Calculated properties

| Compound | Space group | System | Theory | Remark | Result | experiment |
|---|---|---|---|---|---|---|
| Mg1 Ni7 | Fm-3m, no. 225 | +1% biaxial strain in the (001) plane | DFT (PBEsol) | - | density of states within about 0.2 eV of the Fermi level 1.275 states/eV per atom; spin polarisation near the Fermi level -63.56 %; largest spin moment on one atom 0.447 μB; magnetocrystalline anisotropy (positive for an easy axis) 0.005 meV/atom; magnetocrystalline anisotropy per volume (positive for an easy axis) 0.074 MJ/m³; orbital moment of the most magnetic element 0.034 μB | - |
| Te8 Ti1 Zr3 | C2/m, no. 12 | - | rev-vdW-DF2 | - | density of states within about 0.4 eV of the Fermi level 0.412 states/eV per atom | - |
| Sn4GeTe5 | I4/mmm | +3% uniaxial strain along [001], other dimensions held | r2SCAN meta-GGA | - | mean distance to the nearest neighbour 3.122 Å; shortest distance from Te to its first shell of neighbours 3.073 Å; longest distance from Te to its first shell of neighbours 3.463 Å | - |
| boron carbide (B13C2) | - | - | LAK | - | formation energy -0.11 eV per atom | - |
| Sn2SeTe | - | sheet, on the lattice of Ge2SeTe | DFT-LDA | - | density of states within about 0.2 eV of the Fermi level 0.085 states/eV per atom | - |
| C18H10S4 | P-1, no. 2 | at 8 GPa | r2SCAN+rVV10 | - | hole mass (harmonic mean over directions) 0.584 m_e | - |
| C9H5N | P-1, no. 2 | +1.5% biaxial strain in the (010) plane | r2SCAN+D3(BJ) | - | lattice constant a 3.816 Å; lattice constant b 8.786 Å; lattice constant c 10.31 Å; density 1.269 g/cm³; mean distance to the nearest neighbour 1.147 Å; shortest distance from H to its first shell of neighbours 1.079 Å | - |
| Cr1 Mo2 N1 Rh1 | P4/mmm, no. 123 | - | HSE06 hybrid DFT | doubtful | net magnetic moment 0.17 μB per atom | - |
| Se4 Ta1 Te2 Ti2 | P3m1, no. 156 | - | r2SCAN+D3(BJ) | - | formation energy -0.88 eV per atom | - |
| Cr1 Mg3 O6 | R3, no. 146 | - | DFT (PBEsol) | - | median energy of the optical transitions 2.122 eV | - |
| delafossite AgAlO2 | R-3m | -2.4% uniaxial strain along [1-100] | HSE06 hybrid DFT | - | volume 10.9 Å³ per atom | unstrained AgAlO2 (P63/mmc): volume 11.09 Å³/atom (diffraction) |
| Co1 Mn7 | R-3m, no. 166 | - | DFT (PBEsol) | - | volume 10.8 Å³ per atom | - |